Crystal; Symmetry; System; measured; Functional; Mean atomic volume [Å^3/atom]
GaSe; #12; -; GaSe (P63/mmc): volume = 24.24 Å³/atom (diffraction); r2SCAN+D3(BJ); 25
Ba2SrB2O6; #166; -; -; PET-OMAD-S (machine-learned potential); 15
PbSiTe3; P-31m; -; -; r2SCAN+rVV10; 32
Ru2B3; #194; -; volume = 9.36 Å³/atom (diffraction); HSE06 hybrid DFT; 9
CsSnBr3; #140; -; -; DFT (PBEsol); 38
Ba6ZrS8; #225; -; -; PET-OMAD-S+D3(BJ) (machine-learned potential); 31
RbIn2ClBr2; #139; -; -; HSE06 hybrid DFT; 37
Y4SbAs3; Pm-3m; -; -; r2SCAN meta-GGA; 26
NbAu3; #194; -; -; PET-OMat-S (machine-learned potential); 18
Cs2SF4Cl2; #87; -; -; AM05; 29
ordered TiTa0.5Nb0.5Ge; #115; -; -; rev-vdW-DF2; 17
Hf2ZrN; #65; -1.2% uniaxial deformation along [010]; -; HSE06 hybrid DFT; 18
ZnCN2; #122; at a pressure of 6 GPa; ZnCN2 (I-42d) at ambient pressure: volume = 13.16 Å³/atom (293 K, diffraction); r2SCANh; 12
Zr2CoNi; P21/m; -; -; MACE-MPA-0 (machine-learned potential); 17
ZrTa3Ga2; #42; -; -; HISS; 17
ordered CuGe2Sb0.5As2.5; #8; -; -; r2SCAN meta-GGA; 23